Calculated properties

Ga2CrN3 [C2/m] | PBE0 (remark: doubtful) | calculated E_gap 2.97 eV
SiBr3 [R-3], at 2 GPa | r2SCANh | calculated Eg^dir 5.332 eV
Zr3Hf2AlC2 [P3m1] | HSE06 hybrid DFT | calculated E_gap 0.00 eV
MgHg2ZnS4 [R3m] | PET-OMat-S (machine-learned potential) | V/N 24.2 Å³ per atom
Y6AlGaN2 [Fm-3m], [110], [001] shear strain component = +2.25% | GGA-PBEsol | lowest ω_opt(Γ) (< 0 if imaginary) 45.02 cm-1
coesite (SiO2) [C2/c] | DD-r2SCANH | calculated Eg^dir 10.45 eV; vs lab value: SiO2 (P42/mnm): optical gap 8.75 eV (single crystal, 290 K, optical absorption threshold)
Cu4S3O [I-42m], 2.5 GPa | MS1 | near-Fermi-level density of states (DOS, window half-width ≈ 0.2 eV) 0.419 states/eV per atom
LaTi2Zn [P4/mmm] | GGA-PBEsol | mean Fermi speed 2.754 10⁵ m/s | arithmetic mean of the Voigt and Reuss shear moduli 28.83 GPa | modulus of elasticity (Hill average) 76.13 GPa | elastic constant C11 105.1 GPa | elastic constant C12 38.13 GPa | elastic constant C13 62.80 GPa
Zr2PbGeS6Se2 [Cm], at 3 GPa | PET-OMat-S+D3(BJ) (machine-learned potential) | lowest ω_opt(Γ) (< 0 if imaginary) 40.18 cm-1
Na2SrOsO6 [Fm-3m] | r2SCAN meta-GGA | E_f -1.64 eV/atom
ZnAl2HfO6 [R3] | GGA-PBEsol | directional harmonic mean hole mass ⟨1/mh*⟩⁻¹ 1.867 m₀ | arithmetic mean of the Voigt and Reuss shear moduli 93.34 GPa | modulus of elasticity (Hill average) 241.1 GPa | elastic constant C11 377.7 GPa | elastic constant C12 178.1 GPa
Cd4SSeTe2 [P-42m] | PET-OMAD-S (machine-learned potential) | V/N 30.1 Å³ per atom
AlBPSb [P3m1], +2% (0001) biaxial strain, out-of-plane dimension fixed | HSE06 hybrid DFT | calculated E_gap 1.35 eV
HfPt3B [Pm-3m] | r2SCAN meta-GGA (remark: doubtful; without LO-TO splitting) | highest-frequency Γ mode without LO–TO splitting 482 cm-1
ScNi4Au [F-43m] | PBEsol+SOC | calculated E_gap 0.00 eV
Na2Mg2PSb [P4mm] | TASK | effective mass of electrons 0.46 m₀
MgCuZnCdSe4 [I-4] | r2SCAN meta-GGA | calculated E_gap 0.00 eV
CaAl2Si2-type BaCd2As2 [P-3m1] | DFT-LDA | V/N 25.9 Å³ per atom
WCu2Ni [I4/mmm] | r2SCAN meta-GGA | near-Fermi-level density of states (DOS, window half-width ≈ 0.2 eV) 0.601 states/eV per atom | mean Fermi speed 2.920 10⁵ m/s
CrNiO3 [R-3] | PBEsol+SOC | magnetic moment per atom 0.00 Bohr magnetons per atom
K3NaMoWO8 [P3m1], -0.5% uniaxial deformation along [11-20] | HSE06 hybrid DFT | calculated Eg^dir 6.350 eV | elastic strain energy 0.050 meV atom⁻¹ | uniaxial stress (tension positive) -0.180 GPa
PtPd2Au [P4/mmm] | GGA-PBEsol | V/N 15.2 Å³ per atom
InGa5B2N8 [R3m] | MACE-MPA-0 (machine-learned potential) | E_f -0.31 eV/atom
MgCd2Hg2Se5 [Imm2] | PET-OMAD-S (machine-learned potential) | arithmetic mean of the Voigt and Reuss shear moduli 13.75 GPa | modulus of elasticity (Hill average) 37.75 GPa | polycrystalline Poisson's ratio ν (Hill average) 0.372 | longitudinal sound velocity vl (polycrystalline) 3.302 km s⁻¹ | vt (polycrystal) 1.489 km s⁻¹ | Debye temperature from elastic constants 164.7 K